Computed values

r2SCAN meta-GGA gives TlSrPbTaO$_6$ (space group No. 146) a volume of 14.1 Å³ per atom.
r2SCAN+U predicts that Fe(SO$_4$)F (space group No. 15) has a calculated band gap of 2.63 eV.
r2SCAN meta-GGA gives CeCo2B2N (space group I4/mmm) a volume of 10.6 Å³ per atom.
r2SCAN meta-GGA predicts that Li2Mn2GaTe5 (space group C2) has a density of 4.52 g/cm³, an energy above competing phases of 63 meV/atom, a cohesive energy of 3.03 eV/atom and a states at Fermi level of 0.35 per eV per atom.
HSEsol gives CsCu2Sb (space group Fd-3m) a formation energy of 0.05 eV per atom.
r2SCAN+U predicts that Zn$_7$Mn$_2$O$_9$ (space group No. 8) has a largest atomic moment of 4.03 μB, a magnetisation of 0.00 T and a lead of parallel spins over the best other order of -18 meV per magnetic atom.
r2SCAN linear response gives η-Mn$_3$N$_2$ (transition: Néel) a Curie-Weiss temperature by linear response of -1040 K, a magnon bandwidth by linear response of 308 meV and a magnon speed by linear response of 57.5 km/s. When it is measured, the Curie-Weiss temperature is -1070 K.
r2SCAN+U gives RbCrF3 (space group P-62m) a formation energy of -2.79 eV per atom.
HSE06 hybrid DFT predicts that Li$_3$CaF$_5$ (space group No. 71) has a calculated least direct gap of 9.72 eV.
HSE06 hybrid DFT predicts that K$_3$P (space group No. 194) has a volume of 35.1 Å³ per atom.
r2SCAN meta-GGA gives PtCuAl (space group P63/mmc) a formation energy of -0.66 eV per atom.
r2SCAN meta-GGA predicts that CsLiSO$_4$ (space group No. 125) has a formation energy of -1.95 eV per atom.
HSE06 hybrid DFT predicts that Al$_9$O$_3$N$_7$ (space group No. 160) has a calculated least direct gap of 4.89 eV.
r2SCAN meta-GGA predicts that Ba$_3$N$_2$ (space group No. 167) has a density of 5.52 g/cm³ and a cohesive energy of 3.64 eV/atom. When Ba3N2 (phase not stated) is measured, the density is 4.78 g/cm³ (298 K).
GGA-PBE gives TiS$_2$ (space group No. 11) a volume of 19.2 Å³ per atom. Experimentally, TiS2 (C2/m) has a volume of 39.12 Å³/atom (diffraction).
GGA-PBE predicts that MnCo$_3$P$_2$ (space group No. 31) has a density of 7.40 g/cm³, an energy above competing phases of 32 meV/atom, a cohesive energy of 4.89 eV/atom and a states at Fermi level of 0.70 per eV per atom.
r2SCAN+rVV10 predicts that CdSiSb2 (space group I-42d) has a formation energy of 0.04 eV per atom.
GGA-PBE gives ordered Hf$_{0.5}$Zr$_{0.5}$O$_2$ (space group No. 88) a volume of 11.5 Å³ per atom.
r2SCAN meta-GGA gives CuPO$_4$ (space group No. 15) a volume of 12.4 Å³ per atom.
GGA-PBE gives K$_4$Fe$_3$F$_{12}$ (space group No. 166) a volume of 14.8 Å³ per atom. In the lab, it shows a volume of 14.18 Å³/atom (296 K, diffraction).
the RPA on formation and cohesion (on PBE's orbitals) gives rock-salt TiN (space group Fm-3m) a formation energy by the RPA of -1.74 eV per atom and a cohesive energy by the RPA of 6.36 eV per atom. Experimentally, it has a formation enthalpy of -336 kJ/mol, or -1.74 eV/atom (NaCl type, 298 K) and a cohesive energy of 6.7 eV per atom (rock-salt).
HSE06 hybrid DFT predicts that LiNiO$_2$ (space group No. 14) has a net magnetic moment of 0.00 μB per atom.
r2SCAN meta-GGA predicts that Li2LaLuSn2 (space group P-3m1) has a formation energy of -0.74 eV per atom.
HSE06 hybrid DFT predicts that PdCrO4 (space group Cmcm) has a calculated least direct gap of 2.13 eV.
r2SCAN meta-GGA gives GdY$_3$Au$_4$ (space group No. 229) a net magnetic moment of 0.89 μB per atom.
an independent-particle absorption spectrum (r2SCAN+U, shifted to HSE06's gap) gives KCoO2 (space group I-42d) (gap: HSE06, wavelength: 589, thickness: 500) a calculated height of the onset of absorption above the band gap of 0.01 eV, a refractive index at 589 nm of 2.12 and a birefringence at 589 nm of 0.073.
r2SCAN meta-GGA gives BaCo$_4$O$_8$ (space group No. 12) a formation energy of -1.56 eV per atom.
GGA-PBE gives ScHfNi (space group No. 69) a volume of 18.4 Å³ per atom.
r2SCAN meta-GGA gives Cu2PdO3 (space group C2/c) a largest atomic moment of 0.59 μB, a magnetisation of 0.00 T and a lead of parallel spins over the best other order of -32.2 meV per magnetic atom.
GGA-PBE predicts that NaRhPtB$_2$ (space group No. 43) has a volume of 14.4 Å³ per atom.
r2SCAN meta-GGA predicts that LiAlF$_4$ (space group No. 14) has a formation energy of -3.64 eV per atom.
r2SCAN+D4 predicts that H$_3$PO$_2$ (space group No. 4) has a density of 1.77 g/cm³ and an energy above competing phases of 55 meV/atom. Experiment gives H3PO2 (phase not stated) a density of 1.49 g/cm³ (298 K).